DFT results

the magnesium molybdenum selenide MgMo2Se7 (space group P1) was studied in r2SCAN+rVV10, where its V/N equals 23.0 Å3/atom. the barium scandium fluoride BaScF (space group C2/c) was studied in DFT-r2SCAN, where its V/N equals 30.1 Å3/atom. Hf8C2N3 (space group C2/m) was studied in DFT-r2SCAN, where its V/N equals 14.6 Å3/atom. Within r2SCAN+rVV10, Ni4AlPSe4 (space group P3m1) is found to have a V/N of 17.5 Å3/atom. IrSF (space group P6_1) was studied in r2SCAN+rVV10, where its V/N equals 15.9 Å3/atom. Within DFT-r2SCAN, TaV4Mn (space group F-43m) is found to have a V/N of 14.4 Å3/atom. the indium uranium oxide In2UO6 (space group Pbcn) was studied in r2SCAN+rVV10, where its V/N equals 13.2 Å3/atom. Within DFT-r2SCAN, the calcium hafnium hydride Ca2HfH8 (space group P-3m1) is found to have a V/N of 8.9 Å3/atom. Within DFT-r2SCAN, the lutetium yttrium cobalt carbide LuYCo2C2 (space group Pmmm) is found to have a V/N of 14.8 Å3/atom. beryllium carbide (Be2C) (space group P6_3mc) was studied in r2SCANh, where its V/N equals 7.0 Å3/atom. Experiment gives Be2C (Fm-3m) a volume of 6.77 Å³/atom (diffraction). Within HSE06+D3, the titanium osmium copper telluride Ti8OsCu2Te (space group P-1) is found to have a V/N of 15.1 Å3/atom. Within DFT-r2SCAN, the lithium copper manganese selenide LiCuMn3Se4 (space group P-42m) is found to have a V/N of 22.2 Å3/atom.